{"compound": "Mo₃WSeTe₇", "space_group": "P3m1, no. 156", "system": "As replacing Te (site 5 of 7), on 1 of 28 sublattice sites", "method": "PBE", "remark": "doubtful: the moment doesn't fit the electron count, so bands are partly filled on this k-mesh", "net magnetic moment of the simulation cell (spin only) [μ_B]": 0.625, "largest atomic spin magnetic moment [μ_B]": 0.143}
{"compound": "(010) NbTiZrN₃ surface", "space_group": "Imm2, no. 44", "system": "thickness t = 4.4 Å", "method": "PBE", "electronic DOS in a window of about ±0.2 eV centered on the Fermi energy [states/eV per atom]": 0.510}
{"compound": "ferroelectric LiNbO3", "space_group": "R3c", "method": "PBE", "volume per atom [Å³ per atom]": 11, "expt.": "volume = 10.62 Å³/atom (293 K, diffraction)"}
{"compound": "Mg₇Li", "space_group": "P-6m2, no. 187", "system": "neutral Mg-on-Li antisite, (0001) biaxial strain ε = +0.5%, 48-atom cell, Li-rich limit", "method": "PET-OMat-S (machine-learned potential)", "formation energy E_f [eV]": 0.1}
{"compound": "BiSbS3", "space_group": "Cm", "system": "sheet, 2 layers", "method": "HSE06+D3(BJ)", "calculated bandgap energy [eV]": 1.1}
{"compound": "B20 CoSi", "system": "neutral vacancy on the Co sublattice, supercell size: 32 atoms", "method": "PBEsol", "average nearest-neighbor outward relaxation at the defect site [Å]": -0.032, "maximum change in position of a host atom [Å]": 0.087}
{"compound": "Pd", "space_group": "I4/mmm, no. 139", "system": "neutral interstitial B, in-plane strain: +1% biaxial, plane: (001), cell size: 27 atoms, μi = μi(pure element)", "method": "r2SCAN", "formation energy E_f [eV]": -1.2}
{"compound": "(100) SnCa₂O₄ surface", "space_group": "Pbam, no. 55", "system": "thickness t = 8.6 Å", "method": "HSE06@PBE", "ionisation energy [eV]": 6.9}